Simulation summary

wurtzite GaP (P63mc) was studied in GGA-PBEsol, where its atomic volume equals 20.1 Å3/atom. In experiments on GaP (F-43m), the volume is 20.24 Å³/atom (diffraction).
Within HISS, Hf2Ti2Se3S5 (P1) (remark: doubtful: it includes the strain energy of another functional's geometry) is found to have a HfTiS₄–HfTiSe₄ mixing energy (C2/c endmembers as reference) of 0.513 meV per atom.
ZnCaLiF₆ (P312) (on the lattice of LiSrZnF6) was studied in HSE (remark: doubtful: a missing or small moment may come from starting with too little spin, or none), where its theoretical band gap Eg equals 0.00 eV.
Within GGA-PBEsol, HgMg₃O₄ (Pmm2) is found to have an E_form of -1.99 eV atom⁻¹.
Within vdW-DF-cx, MgCa₂O₃ (Immm) (at 1.5 GPa) is found to have a theoretical Eg (direct) of 4.311 eV.
ScMnCo4 (F-43m) (on the lattice of YMnCo4) was studied in HSE, where its net magnetization equals 1.76 μ_B/atom.
Within GGA-PBEsol, chalcopyrite Ga₂AsP is found to have an atomic volume of 21.3 Å3/atom.
Within r²SCAN, Pt10SnGe (P-1) is found to have an E_form of -0.16 eV atom⁻¹.
Within HSEsol, WV (Cmmm) is found to have a theoretical band gap Eg of 0.00 eV.
Within r²SCAN, MgRb₂GeTe₄ (I4̄2m) is found to have a theoretical Eg (direct) of 1.254 eV.
Si3GeSn2 (I-4m2) (+3% biaxial strain in the (001) plane, other dimensions held) was studied in r2SCANh, where its theoretical Eg (direct) equals 0.558 eV.
Within HSE, theta-alumina (-2% biaxial strain in the (001) plane) is found to have a theoretical band gap Eg of 6.79 eV. In experiments on unstrained Al2O3 (θ, C2/m), the band gap is 7.4 eV.
HfTiNb2Ge2 (I4mm) was studied in GGA-PBEsol, where its C33 equals 319.5 GPa, its C44 equals 66.51 GPa and its ν (Hill average) equals 0.346.
Within LDA, Sn₂ZrSc₃ (P4̄m2) is found to have a density of states within about 0.2 eV of the Fermi energy of 0.840 states/eV per atom.
MgPb2SnSe4 (C2/m) (at 2 GPa) was studied in PET-OMat-S (machine-learned potential), where its atomic volume equals 26.2 Å3/atom.
Within r2SCAN+D3(BJ), Se₂S (C2) (+2.4% biaxial strain in the (010) plane) is found to have a c of 4.923 angstrom, a density of 3.937 g/cc, an average nearest-neighbour interatomic distance of 2.235 angstrom, a minimum distance from Se to its nearest neighbors of 2.235 angstrom, a d_max from Se to its first coordination shell of 2.395 angstrom and a strain along the (010) plane normal of -2.973 %.
PtNb₂ (I4/mcm) (+0.8% biaxial strain in the (001) plane) was studied in WC, where its density of states within about 0.2 eV of the Fermi energy equals 0.963 states/eV per atom.
Within SG4, Al₃PAs₂ (I4̄m2) is found to have a lowest Γ-point phonon frequency excluding acoustic modes (imaginary reported as negative) of 82.96 cm-1, an ε∞ (isotropic average) of 9.286 and a long-wavelength index of refraction (isotropic average) of 3.047.
Sc₃Te₂Se (P3̄m1) (-1.5% uniaxial strain along [0001]) was studied in HSE, where its density of states within about 0.2 eV of the Fermi energy equals 0.562 states/eV per atom, its strain-induced change in total energy equals 1.029 meV per atom and its uniaxial normal stress (compression negative) equals -0.956 GPa.
MnFe2Co3 (P4/mmm) was studied in vdW-DF-C09, where its density of states within about 0.2 eV of the Fermi energy equals 0.569 states/eV per atom, its spin polarization near the Fermi level equals 14.54 % and its largest atomic spin magnetic moment equals 2.906 Bohr magnetons.
Al₂Os₂LaB (P4/mmm) was studied in HISS, where its theoretical band gap Eg equals 0.00 eV.
Within r²SCAN, Sr2Fe2OS2Cl2 (I4/mmm) (-1% uniaxial strain along [001]) (remark: without LO-TO splitting) is found to have a top zone-centre optical mode of 351 cm-1.
Ba4Zr3PbO12 (Im-3m) (-1.6% uniaxial strain along [111]) was studied in HSE, where its a-axis lattice constant equals 8.396 angstrom, its density equals 6.860 g/cc, its average nearest-neighbour interatomic distance equals 2.254 angstrom, its minimum distance from Ba to its nearest neighbors equals 2.944 angstrom, its d_max from Ba to its first coordination shell equals 2.990 angstrom and its mean lateral strain ε_lat equals 0.434 %.
Within r²SCAN, In2TeS (Pmn21) is found to have an atomic volume of 30.1 Å3/atom.